DFT-PBEsol run on GeSi2N4 [P2_1/m, #11], (010) surface, film thickness 7.4 Å finished: calculated band gap = 1.08 eV
DFT-PBEsol run on GaIn4Sb4As [Imm2, #44] finished: calculated band gap = 0.00 eV
PBE+D3(BJ) run on cubic perovskite CsCdBr3 [Pm-3m] finished: calculated band gap = 0.78 eV; vs experiment: CsCdBr3 (P63/mmc): optical gap = 4.1 eV (experimental value quoted from earlier work)
revPBE run on cobalt, film with its surfaces parallel to the (111) planes, roughly 10 angstroms thick finished: calculated band gap = 0.00 eV
DFT-PBEsol run on platinum, film with its surfaces parallel to the (111) planes, roughly 14 angstroms thick finished: calculated band gap = 0.00 eV
PBE+D3(BJ) run on W4S5Te3 [Cm] finished: calculated band gap = 0.68 eV
DFT-PBEsol run on dipotassium sodium hexafluoroaluminate [Fm-3m, #225], (110) surface, film thickness 5.7 Å finished: calculated band gap = 5.50 eV
DFT-PBEsol run on Hf3ZrSe8 [P2/m] (remark: doubtful: the gap is so narrow that the bands may be crossed or inverted) finished: calculated band gap = 0.11 eV
GLLB-SC run on Al2InP3 [P3m1, #156], (11-20) surface, film thickness 6.0 Å finished: calculated band gap = 1.66 eV
DFT-PBEsol run on hexagonal close-packed lead, (0001) surface, film thickness 8.9 Å finished: calculated band gap = 0.00 eV; vs experiment: bulk Pb (Fm-3m): band gap = 0 eV (a metal, no gap)
DFT (LDA) run on Ga2AsBi [R3m, #160], (11-20) surface, film thickness 6.3 Å finished: calculated band gap = 0.00 eV
DFT-HSE06 run on h-magnesium oxide [P6_3/mmc, #194], (10-10) surface, film thickness 18.3 Å finished: calculated band gap = 4.54 eV; vs experiment: bulk MgO (rock salt, Fm-3m): band gap = 7.7 eV
HSE06@PBE run on ZrHfS4 [C2/m, #12] finished: calculated band gap = 1.88 eV
PBE+D4 run on low quartz (silica), (0001) surface, film thickness 10.9 Å finished: calculated band gap = 3.78 eV; vs experiment: bulk SiO2 (quartz, P3121): band gap = 9.0 eV (approximate)
DFT-PBE run on chalcopyrite copper aluminum diselenide finished: calculated band gap = 0.98 eV; vs experiment: band gap = 2.61 eV (diffuse reflectance)
HSE06@PBE run on sodium sulfide [Fm-3m, #225], (110) surface, film thickness 11.3 Å finished: calculated band gap = 3.26 eV
SCAN run on zincblende SiGe, (110) surface, 6.0 Å layer with hydrogen surface passivation finished: calculated band gap = 1.82 eV; vs experiment: Si0.5Ge0.5 (alloy, amorphous): optical gap = 1.45 eV (film, hydrogenated a-Si,Ge:H, about 50 at.% Ge, glow discharge, Tauc plot)
HSE06@PBE run on gallium(II) sulfide [R-3m, #166] finished: calculated band gap = 2.24 eV; vs experiment: GaS (3-layer polytype, R-3m): band gap = 2.55 eV (film, room-temperature photoluminescence)
DFT-PBEsol run on Al3NPAs [P3m1, #156], (11-20) surface, film thickness 7.3 Å finished: calculated band gap = 1.25 eV
DFT-PBE run on Ni3Fe2, film with its surfaces parallel to the (001) planes, ~13 Å slab cut parallel to {110} of the cubic parent structure, with Pd occupying the outermost Ni sites finished: calculated band gap = 0.00 eV
PBE0@PBE run on GeSiO4 [Pc, #7], (010) surface, film thickness 5.1 Å finished: calculated band gap = 6.94 eV
DFT (LDA) run on Ge2SSe [P2_1/m, #11], ultrathin sheet, 3 layers thick finished: calculated band gap = 0.74 eV; vs experiment: bulk Ge2SSe (alloy, Pnma): band gap = 1.38 eV (polarised absorption and photoreflectance)
PBE0 run on ZnHg2CdS2Se2 [Pmm2, #25] finished: calculated band gap = 1.64 eV
DFT-HSE06 run on 4H-tin disulfide finished: calculated band gap = 1.92 eV; vs experiment: band gap = 2.22 eV (4-layer polytype, optical absorption)
DFT-PBEsol run on sodium bismuth sulfide [R-3m, #166] finished: calculated band gap = 1.39 eV; vs experiment: NaBiS2 (alloy, Fm-3m): band gap = 1.4 eV (nanostructure, optical absorption)
SCAN run on disilicon dinitride oxide [Cmc2_1, #36] finished: calculated band gap = 5.61 eV
DFT-HSE06 run on In2Si2O7 [C2/m] finished: calculated band gap = 4.97 eV
HSE06@PBE run on GaAgSSe [Cc, #9], (010) surface, film thickness 12.3 Å finished: calculated band gap = 2.34 eV; vs experiment: GaAgSSe (alloy, I-42d): band gap = 2.33 eV (nanostructure, UV-vis absorption edge extrapolation)
GLLB-SC run on Zn2PCl, ultrathin sheet finished: calculated band gap = 1.04 eV
DFT-PBE run on Al3CoRhRu [Amm2, #38], (010) surface, film thickness 4.1 Å finished: calculated band gap = 0.00 eV
rSCAN run on GaAl3B2N6 [Cm] finished: calculated band gap = 3.58 eV
HSE06@PBE run on BiSbI6 [R3, #146], ultrathin sheet, 2 layers thick finished: calculated band gap = 2.84 eV